Computed values

According to r2SCAN, NaSrZnBi (F-43m) (remark: without LO-TO splitting) has a top zone-centre optical mode of 137 1/cm.

At the MACE-MPA-0 (machine-learned potential) level, Pb2Sn2SeTe3 (R3m) (+1% biaxial strain in the (0001) plane) (remark: without LO-TO splitting) shows a top zone-centre optical mode of 148 1/cm.

At the BEEF-vdW level, LaLu₂Cu (P4mm, No. 99) (remark: without LO-TO splitting) shows a top zone-centre optical mode of 126 1/cm.

According to HSE06, Zr₃MnO (Pm-3m, No. 221) (-1% uniaxial strain parallel to [110]) (remark: without LO-TO splitting) has a top zone-centre optical mode of 521 1/cm.

According to BEEF-vdW, LaIn2BiTe4 (P2/m) (+3.6% biaxial strain in the (001) plane) (remark: doubtful: differences from other cells or methods may come from unequal k-meshes, smearings or other settings; without LO-TO splitting) has a top zone-centre optical mode of 115 1/cm.

According to PBEsol, ZrPd2O6 (P-31m) (+1% uniaxial strain along [1-100], other dimensions held) (remark: without LO-TO splitting) has a top zone-centre optical mode of 705 1/cm.

At the PBEsol level, CsIBr₂ (P6₃/mmc, No. 194) (remark: without LO-TO splitting) shows a top zone-centre optical mode of 207 1/cm.

According to AM05, TaAs (I4₁md, No. 109) (+1% uniaxial strain parallel to [001]) (remark: without LO-TO splitting) has a top zone-centre optical mode of 259 1/cm. When unstrained TaAs (non-centrosymmetric body-centred tetragonal, I41md) is measured, the highest zone-centre phonon is 260.9 cm⁻¹ (single crystal, 300 K, polarized Raman scattering).

At the PBEsol level, CaTi₂O₅ (Pmmn, No. 59) (remark: without LO-TO splitting) shows a top zone-centre optical mode of 873 1/cm.

According to r²SCAN+D3(BJ), ICl₃ (P-1, No. 2) (under an applied pressure of 2 GPa) (remark: without LO-TO splitting) has a top zone-centre optical mode of 350 1/cm.

At the r²SCAN+D3(BJ) level, C3BrN (P21/m) (at 3 GPa) (remark: without LO-TO splitting) shows a top zone-centre optical mode of 2317 1/cm.

According to r2SCAN, MgNb₂O₆ (C2/m, No. 12) (remark: without LO-TO splitting) has a top zone-centre optical mode of 871 1/cm. In experiments on MgNb2O6 (Pbcn), the highest zone-centre phonon is 906.8 cm⁻¹ (powder, doped, Raman).